Simulation summary

CsScHgF6 in P312, O substituting for F, 16.7% O by DFT-HSE06 => calculated maximum bandgap in the neighbourhood of the Fermi energy 3.199 eV, calculated energy of the lowest unoccupied state relative to the highest occupied state 3.199 eV, net spin magnetisation per cell 1 Bohr magnetons, maximum site-projected spin moment 0.887 Bohr magnetons
LaLuTa₂O₈ in P2, W at the Ta position (W_{Ta}) (site 2 of 2), substitution level 1/4 by BLYP => calculated maximum bandgap in the neighbourhood of the Fermi energy 2.919 eV, calculated energy of the lowest unoccupied state relative to the highest occupied state 0.428 eV
AgBS₂ in R3c, Sb at the S position (Sb_{S}) (4-fold site), substitution level 1/12 by MN15-L => calculated maximum bandgap in the neighbourhood of the Fermi energy 1.369 eV, calculated energy of the lowest unoccupied state relative to the highest occupied state 0.000 eV
Mg₂CdZnTe₄ in Cm by DFT-HSE06 => calculated maximum bandgap in the neighbourhood of the Fermi energy 2.355 eV, calculated energy of the lowest unoccupied state relative to the highest occupied state 2.355 eV
ordered PbSe₀.₅Te₀.₅ in Pm by DFT-HSE06 => calculated maximum bandgap in the neighbourhood of the Fermi energy 1.098 eV, calculated energy of the lowest unoccupied state relative to the highest occupied state 1.098 eV; vs measured: PbSe0.5Te0.5 (alloy, Fm-3m): band gap 0.3 eV (300 K, optical gap)
RbZn₂BO₃Cl₂ in R32, Cd at the Zn position (Cd_{Zn}), with 12.5% cadmium by r²SCANh => calculated maximum bandgap in the neighbourhood of the Fermi energy 4.947 eV, calculated energy of the lowest unoccupied state relative to the highest occupied state 4.947 eV; vs measured: undoped RbZn2BO3Cl2 (R32): optical gap 6.26 eV (UV absorption)
Ca₄SmB₃O₁₀ in Cm, Sr at the Ca position (Sr_{Ca}) (site 1 of 2), substitution level 1/8 by DFT-HSE06 (remark: doubtful) => calculated maximum bandgap in the neighbourhood of the Fermi energy 4.540 eV
KGeF₂Cl in P2₁/m by DFT-PBEsol => calculated maximum bandgap in the neighbourhood of the Fermi energy 3.351 eV, calculated energy of the lowest unoccupied state relative to the highest occupied state 3.351 eV
Lu2TiSiO7 in Cm, N substituting for O (site 3 of 5), 1 in 21 by DFT-r2SCAN => calculated maximum bandgap in the neighbourhood of the Fermi energy 2.411 eV, calculated energy of the lowest unoccupied state relative to the highest occupied state 1.321 eV
CaSc2SiN4 in Cmcm by DFT-HSE06 => calculated maximum bandgap in the neighbourhood of the Fermi energy 2.191 eV, calculated energy of the lowest unoccupied state relative to the highest occupied state 2.191 eV
B₅N₄P in I4̄, C at the N position (C_{N}), substitution level 1/16 by DFT-HSE06 => calculated maximum bandgap in the neighbourhood of the Fermi energy 3.524 eV, calculated energy of the lowest unoccupied state relative to the highest occupied state 0.000 eV
double perovskite La₂ZnTiO₆, Hf at the La position (Hf_{La}), substitution level 1/8 by vdW-DF-cx => calculated maximum bandgap in the neighbourhood of the Fermi energy 3.014 eV, calculated energy of the lowest unoccupied state relative to the highest occupied state 0.070 eV; vs measured: undoped La2ZnTiO6 (P21/c): band gap 3.9 eV (powder, diffuse reflectance)
AlOCl, atomically thin sheet by DFT-r2SCAN => calculated maximum bandgap in the neighbourhood of the Fermi energy 5.042 eV, calculated energy of the lowest unoccupied state relative to the highest occupied state 5.042 eV
MnIn₂HfO₆ in R3 by DFT-PBEsol (remark: doubtful) => calculated maximum bandgap in the neighbourhood of the Fermi energy 0.817 eV
MgAl₂O₄ in Cmcm, P at the Mg position (P_{Mg}), with 16.7% phosphorus by DFT-HSE06 => calculated maximum bandgap in the neighbourhood of the Fermi energy 2.448 eV, calculated energy of the lowest unoccupied state relative to the highest occupied state 2.448 eV, net spin magnetisation per cell 1 Bohr magnetons, maximum site-projected spin moment 0.263 Bohr magnetons
Cs₄HClBr₂ in P2/m by r²SCAN+D3(BJ)-ATM => calculated maximum bandgap in the neighbourhood of the Fermi energy 3.703 eV, calculated energy of the lowest unoccupied state relative to the highest occupied state 3.703 eV